Compound & Symmetry & System & experimental value & Functional & Result \\
\hline
Y2Ni4Sn3 & Cmce & - & - & DFT (r2SCAN) & worst-axis ρ$_{0λ}$ 22.6 ×10⁻¹⁶ Ω m² \\
InAlP2 & P-4m2 & - & Al0.5In0.5P (alloy, F-43m): smallest direct gap = 2.69 eV (film, 5 K); In0.5Al0.5P (zincblende random alloy, F-43m): smallest direct gap = 2.6 eV (film, low-temperature optical absorption) & GW (G₀W₀@r2SCAN) & theoretical min. direct gap 2.63 eV; quasiparticle weight at the valence band maximum 0.77; quasiparticle weight at the conduction band minimum 0.80; theoretical SOC-corrected band gap 2.40 eV; theoretical E$_g$^dir (with SOC) 2.60 eV \\
WMn$_3$Pt$_{12}$ & P4/mmm, No. 123 & - & - & DFT (r2SCAN) & tungsten electric field gradient (V$_{zz}$) 2.10 ×10²¹ V/m²; quadrupole asymmetry parameter for tungsten 0.00 \\
Tl2Co3F8 & C2/m & - & - & r2SCAN+U+rVV10 & net magnetization 0.50 T \\
BaSrAg$_2$Bi$_2$ & P-3m1, No. 164 & - & - & r2SCAN+rVV10 & B$_0$ 42 GPa \\
CaNiAl$_6$ & P4/mmm, No. 123 & - & - & DFT (r2SCAN) & interband ε$_2$ at 0.5 eV 60; interband ε$_2$ at 0.75 eV 26; interband ε$_2$ at 1 eV 20; interband ε$_2$ at 1.25 eV 18; interband ε$_2$ at 1.5 eV 20; interband ε$_2$ at 2 eV 19 \\
SiICl2 & C2/m & - & - & hybrid DFT (HSE06) & theoretical min. direct gap 4.72 eV; theoretical SOC-corrected band gap 4.43 eV; theoretical E$_g$^dir (with SOC) 4.60 eV \\
La7Pt5In6Ge3 & P-6 & - & - & DFT (r2SCAN) & Ge 4p partial density of states at the Fermi level per eV per Ge atom 0.19 \\
TiNi9Ga2 & P4/mmm & - & - & DFT (r2SCAN) & volume-normalised absorption cross-section of a small spherical particle in water over 400–700 nm 13 μm²/μm³; volume-normalised absorption cross-section of a small spherical particle in water over 700–1350 nm 2.4 μm²/μm³ \\
Ti2Nb3B6 & Cmmm & - & - & DFT (r2SCAN) & titanium electric field gradient (V$_{zz}$) -1.05 ×10²¹ V/m²; quadrupole asymmetry parameter for titanium 0.73; magnitude of the Ti quadrupole coupling constant 6.26 MHz; highest NQR transition frequency for Ti 1.27 MHz \\
NiP$_2$O$_6$ & C2/c, No. 15 & - & - & r2SCAN+U & net magnetic moment μ 0.00 Bohr magnetons per atom \\
LaOsGeSi & P21/m & - & - & DFT (r2SCAN) & mean atoms-in-molecules (AIM) basin volume for La 21.6 Å³; mean atoms-in-molecules (AIM) basin volume for Os 23.0 Å³; mean atoms-in-molecules (AIM) basin volume for Ge 23.3 Å³; mean atoms-in-molecules (AIM) basin volume for Si 11.7 Å³ \\
MoCrGa & I4mm, No. 107 & - & - & DFT (r2SCAN) & mean Bader effective charge Q$_B$ of Mo -0.13 e; mean Bader effective charge Q$_B$ of Cr 0.39 e; mean Bader effective charge Q$_B$ of Ga -0.26 e \\
MnAu$_2$(CN)$_8$·8H$_2$O & P-1, No. 2 & - & volume = 12.89 Å³/atom (293 K, diffraction) & r2SCAN+rVV10 & atomic volume 12.0 Å^3/atom \\
CsMoF$_6$ & Immm, No. 71 & - & - & r2SCAN+U & mean atoms-in-molecules (AIM) basin volume for Cs 37.3 Å³; mean atoms-in-molecules (AIM) basin volume for Mo 8.9 Å³; mean atoms-in-molecules (AIM) basin volume for F 16.9 Å³ \\
Gd(NO3)(OH)2 & P21 & - & - & r2SCAN+rVV10 & in-plane m$_e$* 8.2 mₑ; n-type DOS effective mass 23 mₑ; CB effective density of states at 300 K 2.8e+21 per cm³; energy of the next same-spin conduction band above the lowest conduction band 0.00 eV; effective mass of holes 17 mₑ; hole effective mass parallel to the layers 14 mₑ \\
Ca$_3$Pd$_9$AuB$_2$ & P-3m1, No. 164 & - & - & DFT (r2SCAN) & ⟨ε$_2$^inter⟩ (800–2500 nm) 27 \\
AcMoO$_4$ & I4$_1$/a, No. 88 & - & - & r2SCAN+U & mean Bader effective charge Q$_B$ of Ac 2.38 e; mean Bader effective charge Q$_B$ of Mo 2.52 e; mean Bader effective charge Q$_B$ of O -1.23 e \\
Na$_2$BiSbS$_4$ & P2/m, No. 10 & - & - & DFT (r2SCAN) & 3p orbital population per S atom (occupied states) 4.9; occupied S 3p band centre relative to the VBM -2.35 eV \\
LaCuSnSe3 & Cmcm & - & - & r2SCAN+rVV10 & valence-band separation E$_{v1}$ − E$_{v2}$ 0.00 eV \\
V$_2$CrGa & P4$_2$/mmc, No. 131 & - & - & DFT (r2SCAN) & largest magnetic moment from the spin density integrated over an atomic sphere 2.66 Bohr magnetons \\
RuRhCuSi & F-43m, No. 216 & Mössbauer signal from 99Ru nuclei & - & DFT (r2SCAN) & Ru Mössbauer shift δ (w.r.t. Ru metal) -0.50 mm/s; Mössbauer quadrupole coupling of ruthenium 0.00 mm/s \\
LiSrIrH6 & F-43m & - & - & r2SCAN shifted to the HSE06 gap & refractive index in the long-wavelength limit 1.94; ε$_∞$ 3.76; refractive index at 589 nm 1.98; V$_d$ 32; lowest photon energy with direct absorption coefficient α$_{dir}$ ≥ 1 μm⁻¹ 5.19 eV; theoretical absorption edge offset above E$_g$ 0.42 eV \\
ScPdZn$_2$ & Fm-3m, No. 225 & - & - & DFT (r2SCAN) & mean atoms-in-molecules (AIM) basin volume for Sc 10.8 Å³; mean atoms-in-molecules (AIM) basin volume for Pd 20.6 Å³; mean atoms-in-molecules (AIM) basin volume for Zn 15.2 Å³ \\